First-principles data

compound  space group  case  functional  remark  result  measured
ThPt$_2$Si$_2$  P4/nmm, #129  biaxial ε$_∥$ = -2%, (001) plane  GGA-PBEsol  without LO-TO splitting  top zone-centre optical mode 391 1/cm  -
SrCd$_2$Sb$_2$  P-3m1, #164  -  optB88-vdW  -  DOS near E$_F$ (about ±0.2 eV) 0.032 states/eV per atom  -
InGaAsSb  R3m, #160  uniaxial strain ∥ [0001]: +1%  PBE+D3(BJ)  -  DOS near E$_F$ (about ±0.2 eV) 0.112 states/eV per atom  -
GeO$_2$  I-4m2, #119  biaxial ε$_∥$ = +1%, (100) plane  GGA-PBE  -  volume 18.0 Å³/atom  unstrained GeO2 (P42/mnm): volume = 9.21 Å³/atom (diffraction)
Ge$_3$Si$_2$C$_3$  Pm, #6  biaxial ε$_∥$ = +1.6%, (100) plane  GGA-PBEsol  -  volume 14.0 Å³/atom  -
Co$_3$NiCu$_3$In  P-6m2, #187  -  LDA (VWN)  -  DOS near E$_F$ (about ±0.2 eV) 1.059 states/eV per atom; spin polarization around the Fermi energy -63.34 %; maximum site-projected spin moment 1.368 μ_B  -
hexagonal MoP  -  uniaxial strain ∥ [11-20]: -3%  r²SCAN  -  DOS near E$_F$ (about ±0.2 eV) 0.353 states/eV per atom; mean Fermi velocity ⟨v$_F$⟩ 6.656 10⁵ m/s; energy difference ΔE with respect to the unstrained lattice 13.10 meV/atom; tension-positive uniaxial stress -9.758 GPa  -
InGaAl2N4  I-42m  -  MACE-MPA-0 (machine-learned potential)  -  volume 12.0 Å³/atom  -